Calculated properties

| Crystal | Symmetry | Case | Theory | Remark | Cell volume per atom [A^3/atom] | measured |
|---|---|---|---|---|---|---|
| rhombohedral Al<sub>2</sub>AsSb | #160 | ε_[11-20] = -2%, uniaxial | r2SCAN meta-GGA | - | 26 | - |
| rhombohedral TiTaO<sub>4</sub> | #166 | - | r²SCAN+rVV10 | - | 10 | - |
| monoclinic NbTi<sub>3</sub>O<sub>8</sub> | #12 | +1.2% equibiaxial strain in (001) | DFT (PBEsol) | - | 11 | - |
| tetragonal Mn<sub>2</sub>FePd | #123 | - | DFT (PBEsol) | - | 13 | - |
| Co2ZrSi2 | I4/mmm | - | MS2 | - | 13 | - |
| rhombohedral Hf<sub>4</sub>WC<sub>5</sub> | #166 | +0.5% equibiaxial strain in (0001) | MACE-MPA-0 (machine-learned potential) | - | 12 | - |
| rhombohedral SnGe | #160 | -1.6% equibiaxial strain in (0001) | PBE+D3 | - | 30 | - |
| cubic In<sub>4</sub>PN<sub>3</sub> | #215 | - | DFT (PBE) | - | 18 | - |
| HfZrO4 | I-4m2 | - | MACE-MPA-0 (machine-learned potential) | - | 15 | - |
| orthorhombic Pb<sub>2</sub>SiC | #25 | - | PET-MAD-S 1.6 (machine-learned potential) | - | 24 | - |
| AuScSbCl | R3m | at 1.5 GPa | DFT (PBE) | - | 26 | - |
| tetragonal SnSi<sub>2</sub> | #119 | -1.6% equibiaxial strain in (110) | PET-MAD-S 1.6 (machine-learned potential) | - | 24 | - |
| SrZrO3 | Pnma | - | PET-OMat-S+D3(BJ) (machine-learned potential) | - | 14 | volume 13.79 Å³/atom (diffraction) |
| trigonal In<sub>2</sub>CS | #156 | +1% equibiaxial strain in (0001) | MACE-MPA-0 (machine-learned potential) | - | 21 | - |
| trigonal CdHgSeTe | #156 | ε_[0001] = -1.5%, uniaxial | Stillinger-Weber (force field) | - | 30 | - |
| rhombohedral LiSbS<sub>2</sub> | #166 | ε_[11-20] = +1%, uniaxial | PBEsol+D3 | - | 20 | - |
| tetragonal ZnSn<sub>2</sub>CdO<sub>4</sub> | #99 | - | DFT (PBE) | - | 18 | - |
| hexagonal Ru<sub>3</sub>Co | #187 | - | PET-OMat-S (machine-learned potential) | - | 13 | - |
| rhombohedral SnSi<sub>4</sub>C<sub>2</sub>Ge<sub>3</sub> | #160 | - | rev-vdW-DF2 | - | 17 | - |
| monoclinic CsRb<sub>3</sub>Se<sub>6</sub> | #8 | -1.5% equibiaxial strain in (001) | MACE-MPA-0 (machine-learned potential) | doubtful: it relaxed to a cell whose proportions differ from the given one's by over 8% | 37 | - |
| rhombohedral NiO | #166 | - | DFT (PBEsol) | - | 9 | NiO (Fm-3m): volume 9.11 Å³/atom (diffraction) |
| hexagonal MoN | #194 | - | DFT-LDA | - | 10 | MoN (P63mc): volume 10.01 Å³/atom (diffraction) |
| rhombohedral Cs<sub>4</sub>BiTaCl<sub>12</sub> | #166 | +1% equibiaxial strain in (0001) | DFT (PBE) | - | 38 | - |
| orthorhombic Cs<sub>2</sub>S<sub>3</sub> | #36 | - | DFT (PBEsol) | - | 33 | volume 34.21 Å³/atom (diffraction) |
| LaBiGa2O6 | P4/mmm | at 10 GPa | SevenNet-l3i5 (machine-learned potential) | - | 11 | - |
| monoclinic ScGaAl<sub>2</sub>N<sub>4</sub> | #8 | +0.8% equibiaxial strain in (010) | DFT (PBE) | - | 12 | - |
| cubic Ru | #225 | at a pressure of 4 GPa | MACE-MPA-0 (machine-learned potential) | - | 14 | Ru (P63/mmc) at ambient pressure: volume 13.57 Å³/atom (diffraction) |
| MnCoAlSi | F-43m | +0.75% uniaxial strain along [111] | PET-OMat-S (machine-learned potential) | - | 11 | - |
| trigonal InGaN<sub>2</sub> | #156 | at a pressure of 4 GPa | r2SCAN meta-GGA | - | 13 | - |
| cubic CsPbBr<sub>3</sub> | - | - | DFT (PBEsol) | - | 41 | volume 40.45 Å³/atom (diffraction) |
| LiZnNbO4 | P4122 | - | DFT (PBEsol) | - | 11 | volume 11.09 Å³/atom (diffraction) |
| monoclinic Cu<sub>7</sub>Ga | #10 | - | DFT (PBE) | - | 12 | - |